{"compound": "tetragonal Tl3Te4Br", "space_group": "P4/mmm", "method": "r2SCAN+rVV10", "heat of formation [eV atom⁻¹]": -0.3}
{"compound": "triclinic AgCdVO4", "space_group": "P1", "method": "r2SCAN", "volume per atom [A^3/atom]": 14, "expt.": "AgCdVO4 (Pnma): volume 13.29 Å³/atom (diffraction)"}